Calculated properties

SrCaTi2O6 [R3m, #160], same cell size and shape as BaCaTi2O6 by PBEsol → mean distance to the nearest neighbour 2.003 Å, mean distance from the Sr site to its 12 nearest neighbours 2.789 Å
Ni3Cu4 [I4/mmm, #139], pressure: 8 GPa by PBEsol → density of states within about 0.2 eV of the Fermi level 0.866 states/eV per atom, spin polarisation near the Fermi level -38.98 %, largest spin moment on one atom 0.373 μB
ordered In0.25Ga0.75Te [P3m1, #156], same cell size and shape as InGa3Se4 by r2SCAN+rVV10+SOC (remark: doubtful: the gap is so narrow that the bands may be crossed or inverted) → calculated smallest direct gap 1.990 eV
HfGeO4 [Pmmn, #59] by PBE → calculated smallest direct gap 1.763 eV
NaCl-type BaSe, +2.4% equibiaxial strain in (001) by r2SCAN → volume 38 Å³ per atom; vs lab value: unstrained BaSe (Fm-3m): volume 35.94 Å³/atom (diffraction)
AgLiClBr [P3m1], +2% biaxial strain in the (10-10) plane by PET-OMAD-S (machine-learned potential) → lowest optical phonon at the zone centre (negative if imaginary) 36.76 cm⁻¹
B2 NiAl by PBE → density of states within about 0.2 eV of the Fermi level 0.423 states/eV per atom, mean Fermi velocity 6.949 10⁵ m/s
ordered Cd0.2Zn0.8S [P3m1, #156], -2% equibiaxial strain in (0001) by r2SCAN → lattice constant a 3.785 Å, lattice constant c 32.38 Å, density 4.417 g/cm³, mean distance to the nearest neighbour 2.337 Å, shortest distance from S to its first shell of neighbours 2.312 Å, longest distance from S to its first shell of neighbours 2.519 Å
ZrMo3Te8 [Pm, #6], +2.4% strain applied along the [001] axis by vdW-DF-C09 → density of states within about 0.4 eV of the Fermi level 0.542 states/eV per atom
Ti2ZrMoSi4 [C2/m] by MACE-MPA-0 (machine-learned potential) → lowest optical phonon at the zone centre (negative if imaginary) 57.78 cm⁻¹
ordered Ge0.25Si0.75 [R3m, #160] by r2SCAN+rVV10 (remark: doubtful: it includes the strain energy of another functional's geometry) → formation energy 0.0 eV per atom
Ca2CuBiO4 [P4/mmm] by MACE-MPA-0 (machine-learned potential) → lowest optical phonon at the zone centre (negative if imaginary) -192.6 cm⁻¹
Ta2O5 [Cmmm], +3% uniaxial strain along [100], other dimensions held by HSE06@PBE → calculated smallest direct gap 4.446 eV; vs lab value: unstrained Ta2O5 (Amm2): band gap 4.0 eV (powder, diffuse reflectance)
CaH12O6I2 [P321] by PBEsol → calculated smallest direct gap 3.310 eV
Zn3FeBr8, sheet by LDA → density of states within about 0.2 eV of the Fermi level 0.616 states/eV per atom, spin polarisation near the Fermi level -100 %, largest spin moment on one atom 3.428 μB
InGaAl2N4 [Pm] by optB88-vdW → volume 12 Å³ per atom
ordered Sn0.5Ge0.5O2 [I-4m2, #119], -1.2% strain applied along the [001] axis by rigid-ion Morse (force field) (remark: without LO-TO splitting) → highest zone-center phonon 836 cm⁻¹
BGaAlP3 [Imm2, #44] by PET-MAD-S 1.6 (machine-learned potential) → bulk modulus 101 GPa
PbGa [I-4m2, #119] by PBE → volume 26 Å³ per atom
ZrSiS [P4/nmm, #129], -0.8% equibiaxial strain in (110) by r2SCAN → volume 17 Å³ per atom; vs lab value: unstrained ZrSiS (P4/nmm): volume 16.86 Å³/atom (diffraction)
V2TaMoP4 [P-6m2, #187] by PW91 (remark: doubtful: it includes the strain energy of another functional's geometry) → formation energy -0.8 eV per atom
K3LaI6 [Fm-3m] by SevenNet-0 (machine-learned potential) → formation energy -1.6 eV per atom
Pt3CoGeSi3 [Pm, #6] by PET-OMat-S (machine-learned potential) → volume 15 Å³ per atom
Li5SbO5 [C2/m, #12] by PBEsol → lowest optical phonon at the zone centre (negative if imaginary) 174.3 cm⁻¹